First-principles data

Zr6Sn3N2 (space group C2/m)
functional: MACE-MPA-0 (machine-learned potential)
remark: without LO-TO splitting
highest optical phonon frequency at Γ: 421 1/cm

Ba2MgSeO6 (space group Fm-3m)
functional: GGA-PBEsol
remark: without LO-TO splitting
highest optical phonon frequency at Γ: 668 1/cm

intermetallic MnFe$_{4}$Co$_{2}$Pt (space group I4/mmm)
functional: MACE-MPA-0 (machine-learned potential)
remark: without LO-TO splitting
highest optical phonon frequency at Γ: 297 1/cm

Ga$_{2}$GeSe$_{5}$ (space group Cmcm)
functional: SevenNet-l3i5 (machine-learned potential)
remark: without LO-TO splitting
highest optical phonon frequency at Γ: 266 1/cm

ordered Sn$_{0.5}$Ge$_{0.25}$Si$_{0.25}$ (space group P-6m2)
functional: PET-OMAD-S (machine-learned potential)
remark: without LO-TO splitting
highest optical phonon frequency at Γ: 419 1/cm

ruthenium (Ru), +1.6% biaxial strain in (0001), no Poisson relaxation
functional: GGA-PBEsol
remark: without LO-TO splitting
highest optical phonon frequency at Γ: 254 1/cm

tetragonal cesium superoxide, +2.4% biaxial strain parallel to (001)
functional: PET-OMat-S (machine-learned potential)
remark: without LO-TO splitting
highest optical phonon frequency at Γ: 1157 1/cm
experiment: unstrained CsO2 (I4/mmm): highest zone-centre phonon = 1136 cm⁻¹ (single crystal, Raman)

USAs (space group P4/nmm)
functional: GGA-PBEsol
remark: without LO-TO splitting
highest optical phonon frequency at Γ: 295 1/cm

rocksalt tantalum carbide (space group Fm-3m), +0.8% biaxial strain parallel to (001)
functional: r²SCAN
remark: without LO-TO splitting
highest optical phonon frequency at Γ: 540 1/cm

CaLa2SiO6 (space group R-3)
functional: MACE-MPA-0 (machine-learned potential)
remark: without LO-TO splitting
highest optical phonon frequency at Γ: 677 1/cm

Hf$_{2}$ZrN$_{2}$ (hafnium zirconium nitride) (space group R3m)
functional: PET-OMat-S (machine-learned potential)
remark: without LO-TO splitting
highest optical phonon frequency at Γ: 486 1/cm

intermetallic ZrNb$_{2}$Mn (space group P4/mmm)
functional: vdW-DF2
remark: without LO-TO splitting
highest optical phonon frequency at Γ: 235 1/cm

VSnO$_{2}$ (vanadium tin oxide) (space group R-3m)
functional: MACE-MPA-0 (machine-learned potential)
remark: without LO-TO splitting
highest optical phonon frequency at Γ: 421 1/cm

Np (space group P4/nmm), +2.4% biaxial strain in the (001) plane
functional: GGA-PBEsol
remark: without LO-TO splitting
highest optical phonon frequency at Γ: 132 1/cm

CsCrS$_{2}$O$_{8}$ (space group P-3)
functional: MACE-MPA-0 (machine-learned potential)
remark: without LO-TO splitting
highest optical phonon frequency at Γ: 1167 1/cm

Ta3Co2Ga3 (space group P-62m)
functional: PET-OMat-S (machine-learned potential)
remark: without LO-TO splitting
highest optical phonon frequency at Γ: 251 1/cm

ordered Mg$_{0.25}$Cd$_{0.25}$Hg$_{0.5}$Te (space group Pmm2)
functional: GGA-PBEsol
remark: without LO-TO splitting
highest optical phonon frequency at Γ: 248 1/cm

TiFe$_{2}$AlO$_{6}$ (titanium iron aluminum oxide) (space group P4/mmm)
functional: SevenNet-l3i5 (machine-learned potential)
remark: without LO-TO splitting
highest optical phonon frequency at Γ: 727 1/cm

crystalline borazine (BNH$_{2}$), external pressure of 1 GPa
functional: PET-MAD-S 1.6+D3(BJ) (machine-learned potential)
remark: without LO-TO splitting
highest optical phonon frequency at Γ: 3567 1/cm
experiment: BNH2 (P43212) at ambient pressure: highest zone-centre phonon = 3442 cm⁻¹ (105 K, ATR infrared spectroscopy)

Ta2Sn2S7Se (space group P3m1)
functional: rVV10
remark: without LO-TO splitting
highest optical phonon frequency at Γ: 355 1/cm

ordered Hg$_{0.25}$Zn$_{0.75}$S (space group P3m1)
functional: GGA-PBEsol
remark: without LO-TO splitting
highest optical phonon frequency at Γ: 338 1/cm

intermetallic Co$_{2}$Pt$_{2}$Ni$_{3}$ (space group Cm)
functional: EAM (force field)
remark: without LO-TO splitting
highest optical phonon frequency at Γ: 265 1/cm

TaNbSi2P2 (space group Pm)
functional: r²SCAN
remark: without LO-TO splitting
highest optical phonon frequency at Γ: 396 1/cm

C$_{5}$H$_{7}$N$_{3}$O$_{3}$ (space group P2$_{1}$/c), external pressure of 2 GPa
functional: r2SCAN+D3(BJ)
remark: without LO-TO splitting
highest optical phonon frequency at Γ: 3230 1/cm

C$_{16}$H$_{20}$S$_{2}$ (space group P-1)
functional: rVV10
remark: doubtful: the cell isn't fully relaxed; without LO-TO splitting
highest optical phonon frequency at Γ: 3126 1/cm

Bi$_{2}$LaAlO$_{6}$ (bismuth lanthanum aluminum oxide) (space group P4/mmm)
functional: SevenNet-0 (machine-learned potential)
remark: without LO-TO splitting
highest optical phonon frequency at Γ: 753 1/cm

intermetallic ScRuAl$_{5}$ (space group P4/mmm)
functional: GGA-PBEsol
remark: without LO-TO splitting
highest optical phonon frequency at Γ: 372 1/cm

HfTa$_{3}$C$_{2}$ (hafnium tantalum carbide) (space group C2/m)
functional: PET-MAD-S 1.6 (machine-learned potential)
remark: without LO-TO splitting
highest optical phonon frequency at Γ: 664 1/cm

ScInSe$_{2}$ (scandium indium selenide) (space group R-3m)
functional: r²SCAN
remark: without LO-TO splitting
highest optical phonon frequency at Γ: 269 1/cm

intermetallic Mg$_{4}$Rh$_{2}$IrAu (space group R-3m)
functional: SevenNet-0 (machine-learned potential)
remark: without LO-TO splitting
highest optical phonon frequency at Γ: 285 1/cm

HfRuGe (space group P-6m2)
functional: PET-OMAD-S (machine-learned potential)
remark: without LO-TO splitting
highest optical phonon frequency at Γ: 258 1/cm

intermetallic Ir$_{2}$In$_{5}$ (space group C2/c)
functional: PET-OMat-S (machine-learned potential)
remark: without LO-TO splitting
highest optical phonon frequency at Γ: 207 1/cm